Calculated properties

- α-HgI₂ (space group P4₂/nmc), +1.2% (001) biaxial strain: PBEsol0 theoretical smallest direct gap 2.519 eV; vs experimental value: unstrained HgI2 (tetragonal, P42/nmc): band gap = 2.13 eV (300 K, direct)
- MoSe2, sheet, +2.25% biaxial strain in its plane: DFT (r2SCAN) theoretical smallest direct gap 1.312 eV
- Ga2AlP3 (space group Imm2), +6.75% shear strain between [001] and [100]: HSE06@PBE theoretical smallest direct gap 2.422 eV
- ordered In₀.₅Al₀.₅P (space group P3m1): PBE0@PBE theoretical smallest direct gap 3.058 eV; vs experimental value: In0.5Al0.5P (zincblende random alloy, F-43m): smallest direct gap = 2.6 eV (film, low-temperature optical absorption)
- vacancy-ordered double perovskite Cs₂HfI₆: hybrid DFT (HSE06) theoretical smallest direct gap 3.189 eV
- beta-Si₃N₄, +0.8% (112̄0) biaxial strain: HSE06@PBE theoretical smallest direct gap 5.921 eV; vs experimental value: unstrained Si3N4 (cubic spinel, Fd-3m): band gap = 4.8 eV (powder, soft X-ray absorption and emission spectroscopy)
- LiLaV₂O₇ (space group I4̄m2): DFT (LDA) theoretical smallest direct gap 0.483 eV
- B₃NP₂ (space group P3m1): DFT-PBE theoretical smallest direct gap 0.558 eV
- KRbAu₂O₄ (space group Amm2), (001)-plane biaxial strain: -3%, cell clamped out of plane: DFT (r2SCAN) theoretical smallest direct gap 2.364 eV
- wurtzite ZnTe: PBE0@PBE theoretical smallest direct gap 2.981 eV; vs experimental value: ZnTe (P63mc): band gap = 2.3 eV (nanostructure, micro-photoluminescence of single nanowires at room temperature)
- ScYO3 (space group P3m1), at 10 GPa: B3PW91 theoretical smallest direct gap 6.265 eV
- rutile-type CaBr₂, at 1 GPa: HSE06@PBE theoretical smallest direct gap 5.813 eV
- Cd₄HgZnSe₆ (space group Cm), at 4 GPa: HSE06@PBE theoretical smallest direct gap 1.181 eV
- ordered Mo₀.₅W₀.₅S₂, nanosheet, uniaxial strain of +4.5% in the sheet plane, transverse to the shortest primitive vector, no Poisson relaxation: HSEsol theoretical smallest direct gap 1.995 eV
- In₂AlP₃ (space group I4̄m2), using the In₂AlAs₃ cell parameters: DFT-PBE theoretical smallest direct gap 0.460 eV
- AlSb (space group F4̄3m), +2% (001) biaxial strain: GW (G₀W₀@PBE) theoretical smallest direct gap 1.847 eV; vs experimental value: unstrained AlSb (F-43m): smallest direct gap = 2.22 eV (300 K, optical)